DFT results

compound & symmetry & system & experiment & functional & result \\
\hline
intermetallic Zr$_{8}$V & I4/mmm & - & - & DFT-r2SCAN & unit-cell edge length a 11.11 Å; unit cell dimension c 3.205 Å; mass density 6.551 g/cc; avg. NN distance r$_{NN}$ 2.976 Å; minimum first-shell distance around Zr 2.902 Å; maximum distance from Zr to its first-shell neighbors 3.421 Å \\
intermetallic MnPd$_{4}$Cu & P$\bar{1}$ & - & - & DFT-PBEsol & unit-cell edge length a 3.679 Å; length of lattice vector b 4.732 Å; unit cell dimension c 5.481 Å; mass density 10.83 g/cc; avg. NN distance r$_{NN}$ 2.650 Å \\
VMn$_{3}$Se$_{6}$ (vanadium manganese selenide) & R$\bar{3}$ & under biaxial strain of -0.8% in the (0001) plane & - & DFT-r2SCAN & unit-cell edge length a 6.391 Å; unit cell dimension c 17.59 Å; mass density 5.521 g/cc; avg. NN distance r$_{NN}$ 2.548 Å; minimum first-shell distance around Se 2.543 Å; maximum distance from Se to its first-shell neighbors 2.623 Å \\
X2 phase Y$_{2}$SiO$_{5}$ & - & - & a = 14.406, b = 6.728, c = 10.421 Å (diffraction, on the paper's own axes), density 4.44 g/cm³ (monoclinic C2/c, single crystal) & DFT-r2SCAN & unit-cell edge length a 14.44 Å; length of lattice vector b 6.740 Å; unit cell dimension c 10.43 Å; mass density 4.423 g/cc; avg. NN distance r$_{NN}$ 1.845 Å; conventional-cell β 122.2 ° \\
Na$_{2}$ZnSnSe$_{4}$ (sodium zinc tin selenide) & I$\bar{4}$2m & - & - & DFT-HSE06 & unit-cell edge length a 7.704 Å; unit cell dimension c 6.595 Å; mass density 4.633 g/cc; avg. NN distance r$_{NN}$ 2.709 Å; minimum first-shell distance around Sn 2.535 Å; maximum distance from Sn to its first-shell neighbors 2.535 Å \\
TiMo$_{2}$TaS$_{8}$ (titanium molybdenum tantalum sulfide) & P$\bar{6}$m2 & - & - & r²SCAN+rVV10 & unit-cell edge length a 3.252 Å; unit cell dimension c 24.59 Å; mass density 4.993 g/cc; avg. NN distance r$_{NN}$ 2.427 Å \\
BaMoO$_{4}$ (barium molybdenum oxide) & I4$_{1}$/a & at p = 16 GPa & BaMoO4 (scheelite, I41/a) at ambient pressure: a = 5.56, c = 12.76 Å, density 4.975 g/cm³ & DFT-HSE06 & unit-cell edge length a 5.382 Å; unit cell dimension c 11.65 Å; mass density 5.850 g/cc; avg. NN distance r$_{NN}$ 1.883 Å; mean bond length between the Ba site and its 8 nearest neighbours 2.582 Å \\
intermetallic LaZn$_{3}$Al & I4mm & -1.6% strain applied along the [110] axis & - & DFT-r2SCAN & unit-cell edge length a 4.316 Å; unit cell dimension c 10.51 Å; mass density 6.142 g/cc; avg. NN distance r$_{NN}$ 2.681 Å; minimum first-shell distance around Al 2.521 Å; maximum distance from Al to its first-shell neighbors 2.564 Å \\
intermetallic NiPd$_{2}$Fe & P4/mmm & under biaxial strain of +2% in the (001) plane & - & DFT-PBEsol & unit-cell edge length a 3.850 Å; unit cell dimension c 3.538 Å; mass density 10.37 g/cc; avg. NN distance r$_{NN}$ 2.614 Å; minimum first-shell distance around Fe 2.614 Å; maximum distance from Fe to its first-shell neighbors 2.722 Å \\
Fe2Co7Ni3 & Cm & - & - & DFT-PBEsol & unit-cell edge length a 12.85 Å; length of lattice vector b 2.455 Å; unit cell dimension c 8.013 Å; mass density 9.203 g/cc; avg. NN distance r$_{NN}$ 2.439 Å; conventional-cell β 90.13 ° \\
SnSeO5 & C2/c & at 6 GPa & - & DFT-r2SCAN & unit-cell edge length a 6.742 Å; length of lattice vector b 8.450 Å; unit cell dimension c 7.013 Å; mass density 5.008 g/cc; avg. NN distance r$_{NN}$ 1.725 Å; minimum first-shell distance around Sn 1.920 Å \\
CoPS & Pca2$_{1}$ & - & CoPS (pyrite-type derivative, tetragonal): density 5.08 g/cm³ (298 K, X-ray density) & DFT-HSE06 & unit-cell edge length a 5.375 Å; length of lattice vector b 5.397 Å; unit cell dimension c 5.366 Å; mass density 5.206 g/cc; avg. NN distance r$_{NN}$ 2.163 Å; smallest separation between any cobalt atom and another atom 2.230 Å \\
Cs$_{3}$TaSe$_{4}$ (cesium tantalum selenide) & I$\bar{4}$2m & - & - & DFT-HSE06 & unit-cell edge length a 7.631 Å; unit cell dimension c 14.11 Å; mass density 3.621 g/cc; avg. NN distance r$_{NN}$ 2.842 Å; minimum first-shell distance around Ta 2.396 Å; maximum distance from Ta to its first-shell neighbors 2.396 Å \\
intermetallic Sr$_{3}$Zn$_{2}$Sn$_{2}$ & Immm & - & - & DFT-PBEsol & unit-cell edge length a 4.563 Å; length of lattice vector b 4.814 Å; unit cell dimension c 19.13 Å; mass density 4.986 g/cc; avg. NN distance r$_{NN}$ 2.911 Å \\
Pt$_{4}$Ag$_{2}$Se$_{3}$S$_{3}$ & P3m1 & - & - & DFT-r2SCAN & unit-cell edge length a 7.252 Å; unit cell dimension c 5.203 Å; mass density 9.313 g/cc; avg. NN distance r$_{NN}$ 2.457 Å \\
intermetallic YCu$_{2}$Sn$_{2}$ & P4/nmm & - & - & DFT-PBEsol & unit-cell edge length a 4.308 Å; unit cell dimension c 10.65 Å; mass density 7.619 g/cc; avg. NN distance r$_{NN}$ 2.670 Å \\
Ba$_{3}$V$_{2}$O$_{8}$ (barium vanadium oxide) & R$\bar{3}$m & under biaxial strain of +2% in the (0001) plane & unstrained Ba3V2O8 (hexagonal, R-3m): density 5.14 g/cm³ (298 K); unstrained Ba3V2O8 (R-3m): a = 5.762, c = 21.287 Å (diffraction) & DFT-HSE06 & unit-cell edge length a 5.925 Å; unit cell dimension c 20.97 Å; mass density 5.016 g/cc; avg. NN distance r$_{NN}$ 1.918 Å; minimum first-shell distance around V 1.683 Å; maximum distance from V to its first-shell neighbors 1.715 Å \\
Hf$_{3}$Ti$_{2}$S$_{5}$Se$_{5}$ & Cm & under biaxial strain of -3% in the (010) plane & - & r²SCAN+D3(BJ) & unit-cell edge length a 13.28 Å; length of lattice vector b 3.645 Å; unit cell dimension c 13.38 Å; mass density 6.085 g/cc; avg. NN distance r$_{NN}$ 2.485 Å; minimum first-shell distance around Se 2.469 Å \\
TiRe2S4Se2 & P3m1 & at 2 GPa & - & r²SCAN+D3(BJ) & unit-cell edge length a 3.311 Å; unit cell dimension c 18.17 Å; mass density 6.799 g/cc; avg. NN distance r$_{NN}$ 2.430 Å; minimum first-shell distance around Se 2.512 Å; maximum distance from Se to its first-shell neighbors 2.518 Å \\
HfSn$_{2}$PtS$_{8}$ (hafnium tin platinum sulfide) & P3m1 & under biaxial strain of +2.4% in the (0001) plane & - & r²SCAN+rVV10 & unit-cell edge length a 3.707 Å; unit cell dimension c 22.74 Å; mass density 5.323 g/cc; avg. NN distance r$_{NN}$ 2.538 Å; minimum first-shell distance around Sn 2.583 Å; maximum distance from Sn to its first-shell neighbors 2.585 Å \\
HfTa$_{2}$TiO$_{8}$ (hafnium tantalum titanium oxide) & P2/m & at p = 7.5 GPa & - & DFT-r2SCAN & unit-cell edge length a 4.738 Å; length of lattice vector b 3.071 Å; unit cell dimension c 9.416 Å; mass density 8.680 g/cc; avg. NN distance r$_{NN}$ 1.992 Å; minimum first-shell distance around Hf 2.042 Å \\
intermetallic Mg$_{4}$Pt$_{2}$PdAg & R$\bar{3}$m & - & - & DFT-r2SCAN & unit-cell edge length a 4.494 Å; unit cell dimension c 22.05 Å; mass density 9.063 g/cc; avg. NN distance r$_{NN}$ 2.722 Å \\
KSeO$_{2}$F & P2$_{1}$/m & - & - & DFT-r2SCAN & unit-cell edge length a 4.516 Å; length of lattice vector b 5.994 Å; unit cell dimension c 7.048 Å; mass density 3.083 g/cc; avg. NN distance r$_{NN}$ 1.932 Å; conventional-cell β 107.4 ° \\
double perovskite Sr$_{2}$NiWO$_{6}$ & I4/m & -1% strain applied along the [001] axis & Sr2NiWO6 (tetragonal double perovskite, I4/m): density 6.97 g/cm³ (powder, nanostructure, 292 K, X-ray density, nanocrystalline, 49 nm crystallites, XRD Rietveld refinement); unstrained Sr2NiWO6 (I4/m): a = 5.56, c = 7.919 Å (powder, X-ray diffraction) & DFT-r2SCAN & unit-cell edge length a 5.573 Å; unit cell dimension c 7.880 Å; mass density 6.972 g/cc; avg. NN distance r$_{NN}$ 2.070 Å; minimum first-shell distance around O 1.917 Å; maximum distance from O to its first-shell neighbors 2.049 Å \\